First-principles data

| compound | symmetry | system | theory | remark | result | experiment |
|---|---|---|---|---|---|---|
| In2SbBi | P4mm, no. 99 | - | r2SCAN+D3(BJ) | - | density of states within about 0.2 eV of the Fermi level 0.232 states/eV per atom; mean Fermi velocity 6.904 10⁵ m/s | - |
| MoSSe | - | free-standing 2D crystal | DFT-PBEsol | doubtful | ionization potential 6.05 eV | - |
| W3MoGeSi7 | Imm2 | - | DFT-PBE | doubtful: it includes the strain energy of another functional's geometry | energy of formation -0.30 eV per atom | - |
| EuHfCu7 | C2/m, no. 12 | - | PBE+U | - | largest spin moment on one atom 6.710 μB | - |
| ZrWSe4 | P4/mmm, no. 123 | - | PET-OMat-S (machine-learned potential) | without LO-TO splitting | top optical phonon 214 cm⁻¹ | - |
| ordered Cs0.5K0.5Cl0.5I0.5 | R3m, no. 160 | - | DFT-PBE | - | computed smallest direct gap 3.793 eV | - |
| CdInAlO4 | R3m | -1% uniaxial strain along [0001] | DFT-PBEsol | without LO-TO splitting | top optical phonon 684 cm⁻¹ | - |
| wurtzite GaP | P63mc | - | B3LYP | - | computed band gap 2.66 eV | GaP (P63mc): band gap 2.19 eV (nanostructure, film, 10 K, photoluminescence excitation) |